First-principles data

CrB-type YSi, ε_[010] = -1.5%, uniaxial by GGA-PBEsol (remark: without LO-TO splitting) => highest phonon wavenumber at q = 0 (without LO–TO splitting) 352 cm⁻¹
Hg7Se2Te5 (R3m) by GGA-PBEsol (remark: without LO-TO splitting) => highest phonon wavenumber at q = 0 (without LO–TO splitting) 161 cm⁻¹
HfTi2Li3 (P4/mmm) by PET-OMat-S (machine-learned potential) (remark: without LO-TO splitting) => highest phonon wavenumber at q = 0 (without LO–TO splitting) 416 cm⁻¹
TiHfGaAl (Pmmm) by HISS (remark: without LO-TO splitting) => highest phonon wavenumber at q = 0 (without LO–TO splitting) 322 cm⁻¹
K5AuI4 (I4/mmm) by PET-MAD-S 1.6+D3(BJ) (machine-learned potential) (remark: without LO-TO splitting) => highest phonon wavenumber at q = 0 (without LO–TO splitting) 137 cm⁻¹
L12 TaRh3 (Pm-3m), sheared by +2.25% between the [110] and [001] axes by GGA-PBEsol (remark: without LO-TO splitting) => highest phonon wavenumber at q = 0 (without LO–TO splitting) 240 cm⁻¹
B2 CoGa (Pm-3m), +1% uniaxial strain along [001] by PET-OMAD-S (machine-learned potential) (remark: without LO-TO splitting) => highest phonon wavenumber at q = 0 (without LO–TO splitting) 239 cm⁻¹
BeHg2Zn2Se5 (I-4m2), +1.2% uniaxial strain along [100] by r²SCAN (remark: without LO-TO splitting) => highest phonon wavenumber at q = 0 (without LO–TO splitting) 467 cm⁻¹
W2SiGe (Pmmm) by r²SCAN (remark: without LO-TO splitting) => highest phonon wavenumber at q = 0 (without LO–TO splitting) 334 cm⁻¹
chalcopyrite ZnSnN2, P = 5 GPa by DFT-LDA (remark: without LO-TO splitting) => highest phonon wavenumber at q = 0 (without LO–TO splitting) 669 cm⁻¹
C (R-3m), sheared by +3.6% between the [1-100] and [0001] axes by vdW-DF3-opt1 (remark: doubtful: the k-mesh, or the interpolation on it, may be too coarse; without LO-TO splitting) => highest phonon wavenumber at q = 0 (without LO–TO splitting) 1571 cm⁻¹ [experimental value: unstrained C (diamond, Fd-3m): highest zone-centre phonon 1332 cm⁻¹ (single crystal, T2g, Raman)]
Sr2LaNbO6 (Fm-3m) by r²SCAN (remark: without LO-TO splitting) => highest phonon wavenumber at q = 0 (without LO–TO splitting) 844 cm⁻¹
Mg3ZnSe4 (P-43m) by AM05 (remark: without LO-TO splitting) => highest phonon wavenumber at q = 0 (without LO–TO splitting) 302 cm⁻¹
Bi4O7 (P-1), -2% biaxial strain in the (001) plane by r²SCAN (remark: without LO-TO splitting) => highest phonon wavenumber at q = 0 (without LO–TO splitting) 656 cm⁻¹
ScAl4Sb5 (I-4) by GGA-PBEsol (remark: without LO-TO splitting) => highest phonon wavenumber at q = 0 (without LO–TO splitting) 299 cm⁻¹
NiSi2 (Fm-3m), uniaxial ε_[110] = +3%, ε_⊥ = 0 by r²SCAN (remark: without LO-TO splitting) => highest phonon wavenumber at q = 0 (without LO–TO splitting) 326 cm⁻¹
Sr2OTe (P4/nmm) by PET-OMAD-S (machine-learned potential) (remark: without LO-TO splitting) => highest phonon wavenumber at q = 0 (without LO–TO splitting) 396 cm⁻¹
Cs2PtF2Br2 (Pmm2) by GGA-PBEsol (remark: without LO-TO splitting) => highest phonon wavenumber at q = 0 (without LO–TO splitting) 448 cm⁻¹
CaAg4Zn2 (I4/mmm) by MACE-MPA-0 (machine-learned potential) (remark: without LO-TO splitting) => highest phonon wavenumber at q = 0 (without LO–TO splitting) 169 cm⁻¹
BaFeAsO6 (P312) by GGA-PBEsol (remark: not the ground state; without LO-TO splitting) => highest phonon wavenumber at q = 0 (without LO–TO splitting) 694 cm⁻¹
SbF3 (Cmcm) by r2SCAN+D3(BJ) (remark: without LO-TO splitting) => highest phonon wavenumber at q = 0 (without LO–TO splitting) 500 cm⁻¹
AuIn2Pd2Sb (R-3m) by PET-OMAD-S (machine-learned potential) (remark: without LO-TO splitting) => highest phonon wavenumber at q = 0 (without LO–TO splitting) 181 cm⁻¹
CoCuIn3 (P3m1) by GGA-PBEsol (remark: without LO-TO splitting) => highest phonon wavenumber at q = 0 (without LO–TO splitting) 211 cm⁻¹
Ti3Zn2Cd (Cmmm) by MACE-MPA-0 (machine-learned potential) (remark: without LO-TO splitting) => highest phonon wavenumber at q = 0 (without LO–TO splitting) 229 cm⁻¹
InAl3N4 (Pmm2) by r²SCAN (remark: without LO-TO splitting) => highest phonon wavenumber at q = 0 (without LO–TO splitting) 755 cm⁻¹
FeAsTe (P21/c), -2% uniaxial strain along [010] by HISS (remark: without LO-TO splitting) => highest phonon wavenumber at q = 0 (without LO–TO splitting) 364 cm⁻¹
Si4GeSn3 (R3m), +2% biaxial strain parallel to (0001), zero out-of-plane strain by r²SCAN (remark: without LO-TO splitting) => highest phonon wavenumber at q = 0 (without LO–TO splitting) 449 cm⁻¹
LaAuGa6 (P4/mmm), -2% biaxial strain in the (100) plane by GGA-PBEsol (remark: without LO-TO splitting) => highest phonon wavenumber at q = 0 (without LO–TO splitting) 265 cm⁻¹
Ba2TiSnSe6 (Fm-3m) by GGA-PBEsol (remark: without LO-TO splitting) => highest phonon wavenumber at q = 0 (without LO–TO splitting) 232 cm⁻¹
4H-SiC, sheared by +3% between the [0001] and [1-100] axes by r²SCAN (remark: without LO-TO splitting) => highest phonon wavenumber at q = 0 (without LO–TO splitting) 929 cm⁻¹ [experimental value: unstrained SiC (3-layer polytype, F-43m): highest zone-centre phonon 795 cm⁻¹ (Raman)]
CdSc3N (Pm-3m) by r²SCAN (remark: without LO-TO splitting) => highest phonon wavenumber at q = 0 (without LO–TO splitting) 436 cm⁻¹
Nb4Rh4Sn3Sb (P-43m), (111) in-plane biaxial strain of +0.5% by GGA-PBEsol (remark: without LO-TO splitting) => highest phonon wavenumber at q = 0 (without LO–TO splitting) 225 cm⁻¹